samarium iridium oxide Sm5Ir2O12 (I4_1/a); HSE06 (remark: 4f levels left out); calculated min. direct gap: 1.08 eV
germanium arsenide (GeAs) (P-3m1); HSE06; calculated min. direct gap: 0.54 eV [experiment: GeAs (monoclinic layered, C2/m): band gap = 0.8 eV (single crystal, 77 K, scanning tunnelling spectroscopy)]
TlSbSe2 (C2/c); HSE06; calculated min. direct gap: 1.39 eV; calculated E_g^SOC: 0.94 eV [experiment: TlSbSe2 (monoclinic, P21): band gap = 0.82 eV (single crystal)]
RaTcO3 (R-3m); HSE06; calculated min. direct gap: 2.91 eV
sodium zinc orthosilicate (Na2ZnSiO4) (C222_1); r2SCAN; calculated min. direct gap: 4.02 eV
indium aluminum nitride InAl4N5 (Cmc2_1); HSE06; calculated min. direct gap: 4.17 eV; calculated E_g^SOC: 4.17 eV; mass per unit volume: 4.33 g/cm³; ΔE vs. competing phases: 39 meV per atom [experiment: Al0.8In0.2N (alloy, P63mc): band gap = 4.44 eV (film, in the basal plane, 300 K, spectroscopic ellipsometry)]
LiCAF (LiCaAlF6) (P-31c); r2SCAN; calculated min. direct gap: 8.85 eV [experiment: optical gap = 11.07 eV (VUV absorption edge at 112 nm)]
MgGa2ZrN4 (Pc); r2SCAN; calculated min. direct gap: 3.77 eV
GeSi9C10 (P3m1); HSE06; calculated min. direct gap: 3.73 eV; mass per unit volume: 3.54 g/cm³; ΔE vs. competing phases: 46 meV per atom
lutetium zinc sulfide Lu2ZnS4 (R-3m); r2SCAN; calculated min. direct gap: 1.50 eV; calculated E_g^SOC: 1.45 eV [experiment: Lu2ZnS4 (olivine type, Pnma): band gap = 3.7 eV]
dolomite-type BaSn(BO3)2; HSE06; calculated min. direct gap: 6.02 eV; mass per unit volume: 4.81 g/cm³; ΔE vs. competing phases: -17 meV per atom
Sn2TeSe (R3m); HSE06; calculated min. direct gap: 0.24 eV